Computed values

Ag4TeS5 (P-1) by r2SCAN+rVV10 -> volume 21.8 Å³/atom
BaGa₂Ge₂O₈ (C2/c, monoclinic) by HSE06 hybrid DFT -> computed band gap 5.33 eV
Zr₇TiMo₄O₁₆(PO₄)₈ (P1, triclinic) by HSE06 hybrid DFT -> formation energy -2.74 eV/atom
Sc2BiS (Pnma) by r2SCAN meta-GGA -> magnetic moment 0.00 μB/atom
Ba₂Mg₁₇ (R3̄m, rhombohedral) by r2SCAN meta-GGA -> formation energy -0.07 eV/atom
Mg2Cd2Te3Se (Cm) by r2SCAN+rVV10 -> magnetic moment 0.00 μB/atom
RbMoO2(AsO4) (Fddd) by HSE06 hybrid DFT -> computed least direct gap 4.28 eV, computed band gap with spin-orbit coupling 4.28 eV, density 3.97 g/cm³, energy above competing phases 2 meV/atom
(112̄0) Mn₃Co₂ surface (R3̄m, rhombohedral) by r2SCAN meta-GGA -> work function 4.55 eV
CsMo2TcS3 (P21/m), (100) surface by the study of adsorption in BEEF-vdW (on RPBE's structures) -> spread of the adsorption energy of H over BEEF-vdW's ensemble 0.11 eV, spread of the adsorption energy of S over BEEF-vdW's ensemble 0.10 eV, spread of the adsorption energy of H less that of S over BEEF-vdW's ensemble 0.10 eV
Co₄GaGe₃ (R3, rhombohedral) by r2SCAN meta-GGA -> elongation of the equilibrium shape 1, flatness of the equilibrium shape 1, mean surface energy of the equilibrium shape 1.41 J/m², formation energy of a 5 nm particle 0.051 eV per atom, sphericity of the equilibrium shape 0.94
TaFePd₆ (P4/mmm, tetragonal) by r2SCAN meta-GGA -> density 12.24 g/cm³, energy above competing phases 28 meV/atom, cohesive energy 4.97 eV/atom, states at Fermi level 0.34 per eV per atom
Zr₈N₇ (P4/mmm, tetragonal), spin-paired calculation by r2SCAN meta-GGA -> formation energy -1.82 eV/atom
orthorhombic ZnSiN₂ (Pna2₁, orthorhombic) by the study of doping limits (r2SCAN, against HSE06's band edges) -> n-type doping limit below the conduction-band bottom 0.75 eV, p-type doping limit above the valence-band top 1.45 eV
rock-salt ZrC (Fm3̄m, cubic), pH: 1 by a Pourbaix diagram (r2SCAN, with tabulated energies of ions and oxides) -> driving force to decompose in water at pH 1 and 0.3 V 2.86 eV per atom, share of its atoms other than O and H that dissolve or leave as gas at pH 1 and 0.3 V 50 %, volume of the solids with oxygen that it turns into at pH 1 and 0.3 V, over its own 1.4
Ac₂HgIn (Pmma, orthorhombic) by r2SCAN meta-GGA -> shear modulus 14 GPa, Young's modulus 39 GPa
Ca₂GeN₂ (P4₂/mbc, tetragonal) by r2SCAN meta-GGA -> bulk modulus 86 GPa
(0001) Ti₂W₂C₃ surface (R3̄m, rhombohedral), sites: 2 by RPA, on RPBE's structures -> adsorption energy of CO in the RPA -1.77 eV
BaLaAgTe₃ (Pnma, orthorhombic) by r2SCAN+rVV10 -> magnetic moment 0.00 μB/atom
(110) Sc₂BC₂ surface (I4/mmm, tetragonal) by r2SCAN+rVV10 -> surface energy 1.51 J/m2
Y₁₅VO₁₆(O₂)₈ (Cm, monoclinic) by r2SCAN meta-GGA -> formation energy -3.14 eV/atom
BiTaO4 (Pnna), (010) surface by HSE06, as a correction to r2SCAN+rVV10 -> ionisation energy by HSE06 5.95 eV, electron affinity by HSE06 1.40 eV
ScIrIn5 (P4/mmm), (113) surface by r2SCAN meta-GGA -> surface energy 0.82 J/m2
(001) Cu₈AgAl₂₇As₁₈Se₁₈ surface (P4̄m2, tetragonal) by r2SCAN meta-GGA -> surface energy 0.64 J/m2
SrCu₂O₄ (P4/mnc, tetragonal) by r2SCAN meta-GGA -> formation energy -1.38 eV/atom
InAs (P4/nmm) by r2SCAN+rVV10 -> density 6.50 g/cm³, energy above competing phases 294 meV/atom, cohesive energy 2.92 eV/atom, states at Fermi level 0.25 per eV per atom [experimental value: InAs (F-43m): cohesive energy = 145 kcal/mol; InAs (cubic, F-43m): density = 5.667 g/cm³ (300 K)]
HfCo3Si2 (C2/m), (100) surface by PET-MAD, on structures that it relaxed and DFT didn't (remark: on the second side of (100), with the saddle 0.65 eV below the gas) -> barrier to splitting gaseous H2O by a learned potential, which relaxed the structures 0.00 eV
(011̄8) GaAlSb₂ surface (R3m, rhombohedral) by r2SCAN+rVV10 -> surface energy 0.73 J/m2
Cu2BeGeTe4 (I-4) by r2SCAN+rVV10 -> density 5.92 g/cm³, energy above competing phases 10 meV/atom, cohesive energy 3.47 eV/atom
NpSi2 (I41/amd) by r2SCAN meta-GGA -> magnetic moment 0.00 μB/atom
RaCaNi (P2₁/m, monoclinic) by r2SCAN+rVV10 (remark: the magnetic order is undecided) -> magnetic moment 0.04 μB/atom
Mn3Co4Si (Im-3m) by r2SCAN meta-GGA -> magnetic moment 1.63 μB/atom
ZrNbC₂ (R3̄m, rhombohedral) by r2SCAN meta-GGA -> mean linear thermal expansion at 300 K in the full quasi-harmonic approximation by r2SCAN 6.3 10⁻⁶/K, share of the positive part of the expansion at 300 K that modes with a negative Grüneisen parameter cancel, by r2SCAN 0.00 %